| formula | symmetry | method | remark | volume [Å3/atom] | observed |
|---|---|---|---|---|---|
| Ga2In2BAs5 | I-4m2 | r²SCAN+D3(BJ) | - | 22.6 | - |
| Ni2In-type AlZr2 | - | PET-OMAD-S (machine-learned potential) | - | 19.9 | - |
| CdSbSe2I | C2/m | HSE06 | - | 29.8 | - |
| rock-salt HfB | Fm-3m | MACE-MPA-0 (machine-learned potential) | - | 14.3 | - |
| MnFeAl | P4/nmm | r²SCAN | doubtful | 13.3 | - |
| In2Sc6N | Fm-3m | PET-MAD-S 1.6 (machine-learned potential) | - | 20.2 | - |
| SrPb2F6 | Immm | r²SCAN+rVV10 | - | 16.7 | - |
| Ru4TiGe3 | Pmmm | mBEEF | - | 13.5 | - |
| Pt5Co3Fe2 | P4/mmm | EAM (force field) | - | 12.9 | - |
| BaY3Ru | P63/mmc | PBEsol | - | 31.7 | - |
| CrWB | Immm | PET-OMat-S (machine-learned potential) | - | 11.0 | - |
| Nb5Pd4As4 | I4/m | r²SCAN | - | 16.2 | volume 15.89 Å³/atom (diffraction) |
| Cu2Cr2SbS6 | C2/m | MACE-MPA-0 (machine-learned potential) | - | 21.3 | - |
| Fr4OCl2 | I4/mmm | HSE06 | - | 44.6 | - |
| RuCo3Zr3Mg | Cm | MACE-MPA-0 (machine-learned potential) | - | 15.9 | - |
| Al2La2Ge | Cmcm | PBEsol | - | 24.9 | - |
| W3MoO12 | Cm | r²SCAN+rVV10 | - | 12.2 | - |
| Zn3CuAg2 | Cmmm | r²SCAN | - | 14.5 | - |
| KRhF6 | R-3m | PBEsol | - | 15.0 | - |
| Cd5STe4 | I-4m2 | PBEsol | - | 32.1 | - |
| Al3Ca2Se6 | C2/m | HSE06 | - | 23.1 | - |
| PdGeSe3 | C2/m | rev-vdW-DF2 | - | 24.5 | - |
| AlPtW2Mo3Ti | Pm | PBEsol | - | 15.2 | - |
| MgCdPbHgSe4 | I-4 | r²SCAN | - | 30.8 | - |
| CoIrTi | P6_3/mmc | SevenNet-0 (machine-learned potential) | - | 13.1 | - |
| CsRbLiCdF6 | F-43m | MS0 | - | 15.9 | - |
| Cu2NpGe2 | I4/mmm | MACE-MPA-0 (machine-learned potential) | - | 17.3 | - |
| Al2NbTa3Mo2C6 | Pm | PET-MAD-S 1.6 (machine-learned potential) | - | 11.5 | - |
| Sc3Ni3LiZn2Al3 | Imm2 | r²SCAN | - | 14.5 | - |
| NiMoSi | Pnma | r²SCAN | - | 12.6 | - |
| Sn4Cd2Se5S | Cmmm | r²SCAN+rVV10 | - | 25.4 | - |
| SiCO4 | P1 | WC | - | 11.6 | - |